Simulation summary

CoBrCl (Pmm2) by r²SCAN+rVV10 → largest atomic magnetic moment 2.43 Bohr magnetons, μ_0M 0.00 T, magnetic energy difference ΔE = E_other − E_FM (lowest-energy other order) -46.8 meV per magnetic atom
Er2NiSn6 (Cmmm) by DFT (r2SCAN) → ρ_calc 8.53 g cm⁻³, signed distance to the hull of all other phases (positive above) 84 meV per atom, density of states at the Fermi level 0.37 per eV per atom
Th5N6H2 (R-3m) by hybrid DFT (HSE06) → computed VBM–CBM gap 2.68 eV
WSe2:Ta (N_Ta = 10^20.7 cm⁻³, T_growth = 1100 °C, anion share = 0.6) by VASP (PBEsol with hybrid band edges) → log₁₀ of the hole density in cm⁻³ 20.70, log10 dopant solubility [cm^-3] 20.84, chemical potential excess over saturation -0.0928 eV
VO(BO3) (P3) by DFT (r2SCAN) → E_form -2.44 eV per atom
ZrAsS(001) surface (P4/nmm) by r²SCAN+rVV10 → surface energy σ 0.75 J/m2
CaScPd2 (Fm-3m), (110) surface by DFT (PBE) → WF 3.04 eV
4H-SiC crystal grown in hydrogen (10^−1 bar, 2000 °C, anion share 0.1) with Al incorporated at 10^17.8 cm⁻³ and then heat-treated at 1200 °C by VASP (PBEsol with hybrid band edges) (remark: hydrogen from H2 or its compound with the anion, whichever gives it the lower chemical potential) → log₁₀ of the hole density in cm⁻³ 15.65, acceptor ionization energy 0.354 eV, chemical potential excess over saturation -1.36 eV
Mg8Os3SiH18 (Pm-3m) by DFT (r2SCAN) → volume per atom 9.5 Å³/atom
alpha-PbO2 (Pbcn) by HSE06+D3 → computed E_g^dir 0.45 eV, ρ_calc 10.05 g cm⁻³, signed distance to the hull of all other phases (positive above) -30 meV per atom; vs measured: density 9530 kg/m³ (α)
Li2O (Fm-3m) by HSE06, on the structure from r²SCAN → HSE06 electronic dielectric constant 2.69; vs measured: electronic permittivity 2.68 (infrared reflectivity)
MgZn2F6(10-11) surface (P-31m) by HSE06, with the vacuum from r²SCAN+rVV10 → HSE06 ionisation potential (IP) 10.42 eV, E_vac − E_CBM (HSE06, most stable face) 3.31 eV
1.1-µm-thick Al3InP4 layer doped at 1 × 10¹⁵ cm⁻³ by VASP (PBE) (remark: an upper limit) → common logarithm of the tunnelling current at the onset of breakdown -20 A/cm²
KCdPO4 (I-4) by DFT (r2SCAN) → net spin moment 0.00 μB/atom
Cs5TeCl4 (I4/m) by r²SCAN+rVV10 → net spin moment 0.00 μB/atom
NaSr4N2I3 (R-3m) by r²SCAN+rVV10 → net spin moment 0.00 μB/atom
SrSnSe2 (Pmn21) by DFT (r2SCAN) → E_form -1.38 eV per atom
LaPt3B (P4mm) by DFT (r2SCAN) → net spin moment 0.00 μB/atom
ZnSnF6 (zinc hexafluorostannate) (R-3) by a hybrid's calculation of manganese's light (HSE06 ΔSCF on r²SCAN+U's structure, scaled to measurement) → photon energy of Mn(II) emission 2.25 eV
H3C-Si-Si(O)-CH3 dimer configuration at ε = −0.5% by DFT (PBE) → E_strain + E_steric 1.20 eV per dimer, ionization potential (IP) 3.90 eV
LiAgO2 (C2/m) by DFT (r2SCAN) → high-frequency dielectric constant ε_∞ (r2SCAN) 7.31
ZrTa3C4 (Pm-3m) by DFT (r2SCAN) → net spin moment 0.00 μB/atom
HfO2: monoclinic HfO2 with 2 Ti and 2 H added, and 2 Hf removed, structure 15a64a by DFT (r2SCAN) → energy difference ΔE with respect to the starting configuration -1.28 eV
LiZnVO4 (lithium zinc vanadate) (Pna2_1) by r²SCAN+U, scaled to measurement → photoluminescence (PL) emission energy of divalent manganese from r2SCAN with a Hubbard U correction 2.25 eV
ZnO doped to 10^15.3 cm⁻³ with lithium, grown at 1000 °C in 10^0 bar of hydrogen with the anion chemical potential a fraction 0.85 of the way from the anion-poor to the anion-rich limit, and subsequently annealed at 950 °C by VASP (PBEsol with hybrid band edges) (remark: hydrogen from H2 or its compound with the anion, whichever gives it the lower chemical potential) → Fermi level E_F at T = 300 K 0.404 eV, log10 dopant solubility [cm^-3] 20.80, chemical potential excess over saturation -1.25 eV
LiLa2Rh3 (R-3m) by DFT (r2SCAN) → computed VBM–CBM gap 0.00 eV
RbCdCl3 (rubidium cadmium trichloride) (Pnma) by DFT (r2SCAN) → E_form -1.77 eV per atom; vs measured: formation enthalpy -856.3 kJ/mol (by solution calorimetry)
CeZrSi2 (P2_1/m) by DFT (r2SCAN) → volume per atom 20.5 Å³/atom
MgSiO3 (magnesium metasilicate) (P-1) by DFT (r2SCAN) → computed E_g^dir 5.28 eV; vs measured: MgSiO3 (enstatite, Pbca): band gap 8.8 eV (300 K, normal-incidence specular reflectance)
CdSb2O6 (P-31m) by DFT (r2SCAN) → computed VBM–CBM gap 2.42 eV; vs measured: optical gap 3.48 eV (at an unstated temperature, from a diffuse-reflectance Tauc plot, on a powder)
TiN: the TiN(001) surface with 1 O and 2 H added, and 1 Ti removed, structure 0036f4 by our DFT code (PBEsol) → energy difference ΔE with respect to the starting configuration -1.03 eV
CuI–40% CuBr solid solution with 10^18.5 cm⁻³ Li doping, grown at 200 °C (anion share 0.8) by HSE (33% exact exchange) defect energies in mass action (remark: an upper limit) → common logarithm of the compensating charge per cubic centimetre 12